Calculated properties

Crystal  Space group  Case  Functional  Remark  Theoretical band gap [eV]  expt.
Ni1 Te1  R3m  -  optB88-vdW  -  0.0  -
F1 H3 K4  I4/mmm  (100)-oriented surface, 8.2 Å thin film  PBEsol  -  3.0  -
MoPAs  C2/m  (110) surface, 11.8 Å film  HSE12  -  0.0  -
hexagonal perovskite RbCoCl3  -  (11-20)-oriented surface, 6.9 Å thin film  HISS  doubtful: the cell's symmetry or starting geometry may have kept it from a lower structure  5.2  -
Ag2 Al1 Cu1  P4mm  (110)-oriented surface, 6.4 Å thin film  PBEsol  -  0.0  -
Fe3 V1 Zr2  P63/mmc  (10-10)-oriented surface, 13.0 Å thin film  PBEsol  doubtful  0.0  -
As1 Au1 Ca1 O6 Sr1  Cm  -  vdW-DF3-opt1  -  1.8  -
In1 Sn3  P63/mmc  (0001)-oriented surface, 10.9 Å thin film  optPBE-vdW  -  0.0  -
Hf2 Ir6 Sc3 Zr1  Cmmm  -  HSE03  -  0.0  -
Br3 Cs1 Cu1  I4/mmm  -  TM  -  0.2  Br3 Cs1 Cu1 (orthorhombic, face-sharing octahedral dimers, C2221): band gap 1.8 eV (powder, 300 K, diffuse reflectance UV-Vis)
Bi2 Cs1 F7  -  (100)-oriented film, film thickness ~7 Å, plane indexed on the ordered lattice, Br replacing the outermost F atoms  MS1  -  3.5  -
Zr5GaSn2  I4/mcm  (100) surface, 11.1 Å film  r²SCAN  -  0.0  -
β-RbCrCl3  -  (110)-oriented surface, 12.0 Å thin film  HSE06  not the ground state; doubtful: the cells may differ in a second way, such as a distortion that only some of them made, so their differences needn't come from the stated change  3.3  -
orthorhombic LaScO3  Pnma  -  HSE06  -  5.9  band gap 6.0 eV (onset of optical conductivity)
Cu1 Ga1 Pt2  I4/mmm  (100)-oriented surface, 9.9 Å thin film  MS-PBEl  -  0.0  -
Al5 S8  F-43m  (001)-oriented surface, 14.7 Å thin film  HSE06  -  0.0  -
Ca1 N1 O2 Ta1  I4/mcm  -  HSE06  -  2.3  Ca1 N1 O2 Ta1 (alloy, Pnma): band gap 2.44 eV
FeCoPt3Ni4  Cm  -  HSE12  -  0.0  -
Br2 Cu1 Li4 N1  Immm  (100)-oriented surface, 7.3 Å thin film  HISS+SOC  -  2.2  -
CoNi  R-3m  (0001) surface, 8.0 Å film  PBEsol  -  0.0  -
Ge1 Ni1 Zr1  Pnma  (001)-oriented surface, 14.6 Å thin film  r2SCAN+rVV10  -  0.0  -
Ag4 Co1 Sc5  P4/mmm  (110)-oriented surface, 6.9 Å thin film  BEEF-vdW  -  0.0  -
Mo4 Ta1 W3  Immm  (010)-oriented surface, 6.7 Å thin film  HSE06  -  0.0  -
La2 Ni1  C2/m  (110)-oriented surface, 14.0 Å thin film  HISS  -  0.0  -